Calculated properties

GaAlNp [P6$_3$/mmc, no. 194] by LDA → volume per atom 17.2 Å3/atom
Sc3Ti5N8 [R-3m], -1% uniaxial strain along [1-100] by r2SCAN → D(E) averaged from about 0.4 eV below to about 0.4 eV above E$_F$ 0.348 states/eV per atom, E$_{strain}$ 1.558 meV per atom, uniaxial normal stress (compression negative) -4.607 GPa
AlCu$_3$Ag$_4$ [I4/mmm, no. 139], +1.2% uniaxial strain along [001] by PBEsol → volume per atom 14.5 Å3/atom
tetragonal perovskite strontium molybdate(IV) by r2SCAN → reflectance R at λ = 589 nm 87.85 %, refractive index at 589 nm 0.112, absorption index k at 589 nm 1.569, refractive index at 193 nm 1.988, absorption index k at 193 nm 0.714
Mg2SnZn2Te5 [I-4m2] by PBEsol → electron effective mass m* 0.33 mₑ
Ir4Mg3Si [I4/mmm] by PBEsol → calculated energy band gap 0.00 eV
ordered K$_{0.5}$Na$_{0.5}$CuTe$_{0.5}$Se$_{0.5}$ [P$\bar{3}$m1, no. 164], +3.6% shear strain between [11-20] and [1-100] by r2SCAN → mean nearest-neighbour distance 2.735 angstrom, shortest Te nearest-neighbour distance 2.472 angstrom, maximum first-shell Te–neighbour separation r$_{max}$ 2.484 angstrom
Mo$_2$V$_7$ [C2/m, no. 12], +0.75% biaxial strain in the (100) plane by r2SCAN → D(E) averaged from about 0.2 eV below to about 0.2 eV above E$_F$ 1.307 states/eV per atom, E$_{strain}$ 1.566 meV per atom, average in-plane stress (σ$_{xx}$ + σ$_{yy}$)/2 (tensile > 0) 2.427 GPa
lithium zinc arsenide (LiZnAs) [P6$_3$mc, no. 186] by PET-OMat-S (machine-learned potential) → formation energy from the elements -0.49 eV per atom
ZnCuSrGe$_2$ [I$\bar{4}$m2, no. 119] by BEEF-vdW → formation energy from the elements -0.36 eV per atom
Cs$_2$SeS$_2$ [Cmc2$_1$, no. 36] by PBEsol → directional harmonic mean hole mass ⟨1/m$_h$*⟩⁻¹ 2.250 mₑ
V2Mn2FeAl [Cmcm] by PET-OMat-S (machine-learned potential) → bulk elastic modulus 164 GPa
vacancy-ordered double perovskite Rb$_2$SeBr$_6$ [Fm$\bar{3}$m, no. 225], +2.4% uniaxial strain along [111] by TASK → calculated min. direct gap 2.843 eV
CoRh$_5$ [P4/mmm, no. 123] by PBEsol → D(E) averaged from about 0.4 eV below to about 0.4 eV above E$_F$ 1.392 states/eV per atom, G$_H$ 163.2 GPa, Hill Young's modulus E$_H$ 409.2 GPa, C$_{11}$ 522.4 GPa, C$_{12}$ 112.4 GPa, C$_{13}$ 199.9 GPa
Ru$_2$Co [Cmcm, no. 63] by HSE06 → calculated energy band gap 0.00 eV
BaSrCd2Zn2N4 [Amm2] by r2SCAN → formation energy from the elements -0.05 eV per atom
Zn2SeO [P-4m2] by LDA (remark: without LO-TO splitting) → highest Γ-point phonon frequency 527 cm^-1
ordered Zr$_{0.25}$Ti$_{1.75}$N [Amm2, no. 38] by LDA → D(E) averaged from about 0.4 eV below to about 0.4 eV above E$_F$ 0.539 states/eV per atom
Mn$_4$TaTi [P$\bar{3}$m1, no. 164] by r2SCAN (remark: doubtful) → magnetic moment per atom 0.68 μB/atom
tantalum diselenide (TaSe$_2$) [P$\bar{6}$m2, no. 187] by BEEF-vdW → calculated energy band gap 0.00 eV; vs measured: TaSe2 (P63/mmc): band gap 0 eV (a metal, no gap)
SnZn$_2$PbSe$_4$ [Pmmm, no. 47] by HSE06 → D(E) averaged from about 0.2 eV below to about 0.2 eV above E$_F$ 0.145 states/eV per atom
AgSnGe2Te4 [P2/m] by PET-OMat-S (machine-learned potential) (remark: without LO-TO splitting) → highest Γ-point phonon frequency 144 cm^-1
C$_2$N$_4$O$_4$Te$_3$ [C2/c, no. 15] by LDA → calculated energy band gap 0.69 eV
Pt$_6$CoW [Fmmm, no. 69], on the lattice of WCoNi6 by HSE06 → calculated energy band gap 0.00 eV
Cu$_2$SiSe$_3$ [Cc, no. 9] by PBEsol → calculated min. direct gap 0.297 eV
MgRh4Al3 [I4/mmm] by PBEsol → formation energy from the elements -0.98 eV per atom
In$_2$B$_2$PAsSb$_2$ [Amm2, no. 38] by MACE-MPA-0 (machine-learned potential) → volume per atom 22.1 Å3/atom
Rh$_2$LaO$_6$ [P$\bar{3}$1m, no. 162] by PBEsol → volume per atom 13.2 Å3/atom
NOIF$_4$ [I4cm, no. 108], at 1 GPa by PBEsol+D3(BJ) → electron effective mass m* 2.03 mₑ
Ag$_2$Lu [P6/mmm, no. 191] by HSE06 → C$_{13}$ 35.83 GPa, C$_{33}$ 89.04 GPa, C$_{44}$ 18.21 GPa, Poisson's ratio (Voigt–Reuss–Hill average) 0.366, polycrystalline longitudinal sound velocity 3.123 km s⁻¹, transverse wave speed c$_T$ in a polycrystalline solid 1.436 km s⁻¹
orthorhombic BeSiN2 [Pna21], -1% biaxial strain in the (010) plane by PBEsol → electron effective mass m* 0.47 mₑ
Fe$_3$Ce$_2$LaGe$_9$ [Fmm2, no. 42], +1% biaxial strain in the (001) plane by PBEsol → D(E) averaged from about 0.4 eV below to about 0.4 eV above E$_F$ 1.413 states/eV per atom, E$_{strain}$ 2.239 meV per atom, average in-plane stress (σ$_{xx}$ + σ$_{yy}$)/2 (tensile > 0) 1.904 GPa